First-principles data

SnSi3O8 (C2/m, #12), -2% biaxial strain in the (010) plane by rigid-ion Morse (force field) -> E(ε) − E(0) 11.33 meV per atom, average in-plane stress (tensile positive) -10.24 GPa
FeMn2CSn (P4/mmm) by SevenNet-0 (machine-learned potential) -> C44 34.71 GPa
ZrLi (Pm-3m, #221) by PBEsol -> mean atomic volume 18.3 Å³ per atom
Mg2AsI (R3m, #160) by SCAN -> calculated smallest valence-to-conduction band gap at the same k-point 1.207 eV
CsCl-type SbIn (Pm-3m, #221) by r2SCAN -> N(E) within ~0.2 eV of E_F 0.546 states/eV per atom, average Fermi velocity 12.00 10⁵ m/s
W3MoS8 (Imm2, #44) by rev-vdW-DF2 -> lattice parameter a 3.170 angstrom, length of lattice vector b 24.76 angstrom, c-axis length 5.491 angstrom, calculated density 6.965 g cm⁻³, mean nearest-neighbour distance 2.414 angstrom
BiFeAl2O6 (R3) by r2SCAN (remark: not the ground state) -> largest local spin magnetic moment μ_spin 3.912 μ_B
In2GaAl3N6 (P3m1, #156) by HSE03 -> calculated band-gap energy 3.07 eV
Ni3Pd (P-3m1, #164) by PET-OMat-S (machine-learned potential) -> B_0 188 GPa
Si3Ge2Sn (P3m1, #156) by PBEsol -> N(E) within ~0.2 eV of E_F 0.100 states/eV per atom
AgI (silver iodide) (Fm-3m, #225), -0.8% biaxial strain in the (001) plane by PET-OMAD-S+D3(BJ) (machine-learned potential) -> E(ε) − E(0) 1.076 meV per atom, average in-plane stress (tensile positive) -0.859 GPa
Mo3TiS8 (P-6m2) by GFN1-xTB (tight binding) (remark: doubtful: it relaxed to a cell whose proportions differ from the given one's by over 8%) -> calculated band-gap energy 0.15 eV
Zn5S4Se (R3m, #160) by r2SCAN (remark: doubtful: it includes the strain energy of another functional's geometry) -> heat of formation -0.94 eV atom⁻¹
Ge3Si3N8 (Cc, #9), at 10 GPa by HSE06@PBE -> calculated smallest valence-to-conduction band gap at the same k-point 5.550 eV
ZB indium phosphide, -0.5% biaxial strain in the (001) plane by GW (G0W0 from PBE) -> calculated smallest valence-to-conduction band gap at the same k-point 1.039 eV [experimental value: unstrained InP (zincblende, F-43m): band gap 1.34 eV (300 K, direct)]
Mo3WS8 (Imm2), -1% biaxial strain in the (010) plane by r2SCAN+D3(BJ) -> lattice parameter a 3.138 angstrom, length of lattice vector b 24.77 angstrom, c-axis length 5.435 angstrom, calculated density 5.725 g cm⁻³, mean nearest-neighbour distance 2.393 angstrom, shortest center-to-vertex distance in the S coordination polyhedron 2.391 angstrom
MnS (manganese sulfide) (P4/nmm, #129), at 2 GPa by PBE -> magnetization M 0.63 Bohr magnetons per atom
TiCrO2Br2 (Pmm2, #25) by rVV10 -> calculated density 4.399 g cm⁻³, mean nearest-neighbour distance 2.182 angstrom, lattice parameter a 3.409 angstrom, length of lattice vector b 3.878 angstrom, c-axis length 8.330 angstrom, average Br-site bond length (2 nearest neighbors) 2.549 angstrom
CuGaAl (Fmmm) by PET-MAD-S 1.6 (machine-learned potential) -> mean atomic volume 14.7 Å³ per atom
Al3GaP4 (P-43m, #215), -1.6% biaxial strain in the (111) plane by PBEsol -> average electron effective mass 0.42 mₑ
LiH (lithium hydride) (Fm-3m, #225), -1% uniaxial strain along [111] by GW (G0W0 from PBEsol) -> calculated smallest valence-to-conduction band gap at the same k-point 4.714 eV
2H-indium arsenide, -3% biaxial strain in the (0001) plane by GFN1-xTB (tight binding) -> mean atomic volume 27.1 Å³ per atom [experimental value: unstrained InAs (F-43m): volume 27.79 Å³/atom (diffraction)]
WMoTe4, ultrathin sheet, +4% biaxial strain in its plane by revPBE (remark: doubtful) -> N(E) within ~0.2 eV of E_F 0.200 states/eV per atom
GaTaO4 (gallium tantalate) (P1, #1) by TPSS -> average electron effective mass 0.83 mₑ